Calculated properties

Calculations on Ni7CoNSe15 (Cm) with r2SCAN yield a V/N of 18 Å³ per atom.

Calculations on Li2Cr2O7 (P21/c) with r2SCAN+rVV10 yield a V/N of 11 Å³ per atom.

With r2SCAN, we obtain for 3R-CuScO2 a V/N of 13 Å³ per atom. Experimentally, it has a volume of 12.75 Å³/atom (diffraction).

Calculations on Li4CaMg4 (I4/mmm) with r2SCAN yield a V/N of 23 Å³ per atom.

With r2SCAN+D4, we obtain for Cu2HfI6 (P-3) a V/N of 35 Å³ per atom.

With r2SCAN, we obtain for TcSi (Pm-3m) a V/N of 13 Å³ per atom.

With r2SCAN, we obtain for PdPtSi (I-4m2) a V/N of 15 Å³ per atom.

With r2SCAN, we obtain for BaPbAl4O2(BO3)4 (R-3) a V/N of 15 Å³ per atom.

Calculations on CaPuPb6 (Fm-3m) with r2SCAN yield a V/N of 29 Å³ per atom.

With r2SCAN, we obtain for MnSc2Hf2N5 (C2/m) a V/N of 11 Å³ per atom.

Calculations on Cs5Mo4AsO16 (P-1) with r2SCAN yield a V/N of 21 Å³ per atom.

With HSE06+D3, we obtain for ilmenite-type MgGeO3 (R-3) a V/N of 9 Å³ per atom. As measured, it has a volume of 9.67 Å³/atom (diffraction).

Calculations on Mg6Zn16InGaTe24 (P1) (no spin) with HSEsol yield a V/N of 30 Å³ per atom.

With r2SCAN+rVV10, we obtain for CsCdHfPSe2 (Cmcm) a V/N of 28 Å³ per atom.

Calculations on PdAlIrSiTe2 (P21/c) with r2SCAN+rVV10 yield a V/N of 20 Å³ per atom.

Calculations on KSc3O5 (Pnma) with r2SCAN+rVV10 yield a V/N of 14 Å³ per atom.